Calculated properties

formula & space group & case & functional & remark & result & experiment \\
\hline
In & Im-3m & - & DFT-PBEsol & - & cell volume per atom 25.8 A^3/atom & In (I4/mmm): volume = 26.02 Å³/atom (diffraction) \\
MnFe2Ni3 & P2/m & - & DFT (LDA) & - & net spin moment 1.27 μB per atom & - \\
CdI2-type magnesium dibromide & - & +1% biaxial strain in the (0001) plane & PBE+D3(BJ) & - & out-of-plane strain normal to (0001) -0.586 % & - \\
AlB$_{2}$N$_{3}$ & #9 & - & DFT-r2SCAN & - & length of lattice vector a 4.604 angstrom; cell parameter along the b axis 8.000 angstrom; c-axis length 5.982 angstrom; ρ$_{calc}$ 2.811 g/cm³; mean nearest-neighbor separation 1.514 angstrom; conventional unit cell angle β 103.6 ° & - \\
TiCuAl$_{2}$ & #160 & - & PET-OMat-S (machine-learned potential) & - & lowest zone-center optical phonon frequency (negative if imaginary) 86.51 1/cm & - \\
NaLaZr$_{2}$O$_{6}$ & #44 & +2.4% biaxial strain in the (001) plane & DFT-PBEsol & - & length of lattice vector a 5.921 angstrom; cell parameter along the b axis 8.250 angstrom; c-axis length 5.625 angstrom; ρ$_{calc}$ 5.323 g/cm³; mean nearest-neighbor separation 2.149 angstrom; min. La–1NN distance 2.348 angstrom & - \\
GeSSe & #156 & - & PBE+D3(BJ) & - & E$_{f}$ -0.23 eV atom⁻¹ & - \\
CdZn$_{3}$O$_{4}$ & #8 & - & DFT-PBE & - & calculated E$_{g}$^dir 0.352 eV & CdZn3O4 (alloy, P63mc): band gap = 2.46 eV (film, near-band-edge luminescence) \\
MoWN$_{2}$ & #156 & - & DFT-PBEsol & doubtful: it includes the strain energy of another functional's geometry & E$_{f}$ -0.72 eV atom⁻¹ & - \\
H$_{2}$CoO$_{2}$ & #164 & +1.6% biaxial strain in the (0001) plane & r2SCAN+rVV10 & - & cell volume per atom 7.7 A^3/atom & - \\
VMoO5 & P4/n & - & rev-vdW-DF2 & - & DOS near E$_{F}$ (about ±0.4 eV) 0.223 states/eV per atom; degree of spin polarisation around E$_{F}$ 25.16 %; highest spin moment of any atom 0.606 μ_B & ordered moment = 0.41 μB (for V, 2 K, neutron powder diffraction) \\
β-tridymite silicon(IV) oxide & - & -1.6% biaxial strain in the (10-10) plane & DFT-PBE & - & calculated E$_{g}$^dir 5.330 eV & unstrained SiO2 (P42/mnm): optical gap = 8.75 eV (single crystal, 290 K, optical absorption threshold) \\